Simulation summary

Sc3Rh2Ag in P4/mmm, No. 123, neutral V_Rh center, 24-atom supercell, elemental reference states; vdW-DF3-opt2 (remark: doubtful: it includes the strain energy of another functional's geometry); formation energy: 2.60 eV
Ti3Mo2Co in P4/mmm, No. 123, (1 0 1) surface, film 11.6 angstroms in thickness; GGA-PBEsol; magnetic moment: 0.00 μB/atom
beta-CsBiS2 in P21/c, No. 14, (0 0 1) surface, film 7.2 angstroms in thickness; HSE12s; calculated smallest direct gap: 2.661 eV [measured: bulk CsBiS2 (β, CsSbS2 type, P21/c): band gap 1.43 eV]
Au13Ag3 in Amm2, No. 38, Li_Ag center (next to 2 Ag and 10 Au), 1/6 substitution; LDA (remark: doubtful); density of states within about 0.4 eV of the Fermi level: 0.268 states/eV per atom
ZrPt5Zn4 in P4/mmm, neutral Pt interstitial, 40-atom cell, from the pure elements; r2SCAN+rVV10+SOC (remark: doubtful: it includes the strain energy of another functional's geometry); formation energy: 4.01 eV
TaCo2Ga in Fm-3m, No. 225, (1 1 0) surface, film 4.2 angstroms in thickness; GGA-PBEsol; surface energy: 2.24 J/m2
Mg3ZnAl3Ge2 in P-62m, No. 189, (10-10) surface, film 5.8 angstroms in thickness; LDA; work function: 4.08 eV
NbVSi in Pnma, No. 62, (0 0 1) surface, film 3.9 angstroms in thickness; HSE; calculated band gap: 0.00 eV
Cs2CaCl2I2 in I4/mmm, S substituting for Cl, 1 in 10; r²SCAN; calculated widest gap near the Fermi level: 3.831 eV; calculated gap between filled and empty levels: 1.051 eV
BaHfS3 in Pnma, No. 62, (0 0 1) surface, film 3.5 angstroms in thickness; GGA-PBEsol; surface energy: 0.95 J/m2
Ca2Rh in I4/mcm, No. 140, (1 0 0) surface, film 10.4 angstroms in thickness; TM (remark: doubtful: it includes the strain energy of another functional's geometry); surface energy: 0.74 J/m2
SrCuSeF in P4/nmm, (100) surface, 6.0 Å film; N12-SX; calculated band gap: 1.67 eV [measured: SrCuSeF (P4/nmm): optical gap 2.8 eV (at an unstated temperature, by optical transmission, on a film)]